First-principles data

r²SCAN predicts that a (010)-oriented surface of As$_{3}$KSi$_{3}$ (space group #55) has an ionisation energy of 4.11 eV.

r²SCAN gives TcTh (space group #63) (remark: the magnetic order is undecided) a maximum magnetic moment on an individual atom of 0.25 Bohr magnetons, a magnetization of 0.07 T, a magnitude of the spin polarization at the Fermi level of 13 % and an energy by which FM order is favored over the best competing order of 0.0 meV per magnetic atom.

the study of a defect (r2SCAN, against HSE06's band edges) predicts that V on Al's site in Al5P3Te3 (space group Cc) has an E$_{form}$ (mid-gap Fermi level, growth conditions favoring the defect) of 1.18 eV.

HSE06 predicts that N$_{4}$W$_{3}$ (space group #220) has a formation energy per atom of 0.47 eV per atom.

RPBE predicts that a (001)-oriented surface of Ir$_{2}$MnPd (space group #129) (slab: large) has a H adsorption energy (RPBE) of -0.14 eV.

r2SCAN+rVV10 gives the (010) surface of LaI2Cl (space group Cmcm) an ionisation energy of 6.72 eV.

r²SCAN gives Zr36O37 (space group Amm2) a formation energy per atom of -2.93 eV per atom.

r²SCAN predicts that Li$_{2}$PtSi (space group #216) has a mass per unit volume of 7.78 g cm⁻³, a signed distance to the hull of all other phases (positive above) of 15 meV per atom, a cohesive energy of 4.08 eV per atom and an electronic density of states at the Fermi level N(E$_{F}$) of 0.32 per eV per atom.

r2SCAN+D4 predicts that Ge4Te5 (space group P-3m1) has a calculated band gap of 0.00 eV.

r²SCAN gives Ni$_{4}$Pt$_{3}$ (space group #166) a maximum magnetic moment on an individual atom of 1.00 Bohr magnetons, a magnetization of 0.00 T, a magnitude of the spin polarization at the Fermi level of 0.00 % and an energy by which FM order is favored over the best competing order of -6 meV per magnetic atom.

r²SCAN predicts that FeCo2Si3 (space group Cmmm) has a maximum magnetic moment on an individual atom of 0.92 Bohr magnetons, a magnetization of 0.40 T, a magnitude of the spin polarization at the Fermi level of 60 % and an energy by which FM order is favored over the best competing order of 54 meV per magnetic atom.

r²SCAN predicts that GdS$_{6}$Sc$_{3}$ (space group #176) has a volume per atom of 23.0 Å3/atom.

r2SCAN+U+rVV10 predicts that Fe$_{5}$H$_{9}$O$_{49}$PbS$_{12}$ (space group #1) has a K$_{0}$ of 28 GPa.

HSE06 predicts that ArHgXe$_{34}$ (space group #187) has a calculated band gap of 5.94 eV.

r2SCAN+rVV10 predicts that IrSiSr$_{2}$ (space group #160) has a net magnetic moment μ of 0.00 Bohr magnetons per atom.

r²SCAN predicts that a (0001)-oriented surface of N$_{3}$Ti$_{4}$Zn$_{2}$ (space group #164) has a vacuum work function of 4.42 eV.

r2SCAN+U predicts that O$_{4}$V$_{2}$Zn (space group #88) has a K$_{0}$ of 188 GPa.

r2SCAN-L predicts that GeSr$_{2}$ (space group #225) has a volume per atom of 37.2 Å3/atom. In experiments on GeSr2 (Pnma), the volume is 33.67 Å³/atom (diffraction).

r²SCAN gives Ba$_{7}$F$_{12}$I$_{2}$ (space group #164) a formation energy per atom of -3.85 eV per atom.

r²SCAN gives a (10-11)-oriented surface of HfPdS$_{6}$Ti$_{2}$ (space group #149) a γ$_{surf}$ of 0.49 J m⁻².

r2SCAN+U gives the neutral point defect V$_{\mathrm{O}}$ in Ba$_{2}$NiO$_{5}$Zn (space group #38) a ΔM$_{tot}$ per vacancy of 0.00 Bohr magnetons.

DD-r2SCANH with spin-orbit coupling predicts that AgCdInSe$_{3}$ (space group #8) has a lowest direct band-to-band transition energy minus band gap in DD-r2SCANH of 0.00 eV.

r²SCAN gives O$_{5}$Ta$_{2}$ (space group #12) a mass per unit volume of 7.59 g cm⁻³, a signed distance to the hull of all other phases (positive above) of 14 meV per atom and a cohesive energy of 7.38 eV per atom. In experiments on O5Ta2 (phase not stated), the density is 8.311 g/cm³. In experiments on O5Ta2 (rhombic), the cohesive energy is 7.1745 eV per atom (0 K).

HSE06 gives GaCrO3 (space group C2/m) a calculated band gap of 4.55 eV.

r²SCAN predicts that InSn$_{4}$Te$_{2}$ (space group #160) has a calculated band gap of 0.14 eV.

r²SCAN gives Ag3B5O9 (space group P212121) a calculated band gap of 2.11 eV.

r²SCAN predicts that a (210)-oriented surface of GeNi$_{4}$P (space group #62) (non-spin-polarized) has a γ$_{surf}$ of 1.34 J m⁻².

r²SCAN predicts that a (210)-oriented surface of Ge$_{23}$N$_{32}$Ti (space group #215) (remark: may be polar) has a γ$_{surf}$ of 2.09 J m⁻².

a search for surface states (r2SCAN) predicts that IrSeSi (space group #14) has a calculated surface electronic gap from a semilocal exchange-correlation functional of 0.85 eV.

r2SCAN+rVV10 gives As$_{12}$EuISb$_{11}$Te$_{35}$ (space group #8) (remark: the magnetic order is undecided) a net magnetic moment μ of 0.12 Bohr magnetons per atom.

r²SCAN predicts that AgB$_{4}$Mo$_{4}$Sb (space group #20) has a volume per atom of 13.2 Å3/atom.

r²SCAN gives ScMg2Ni (space group P4mm) a formation energy per atom of -0.21 eV per atom.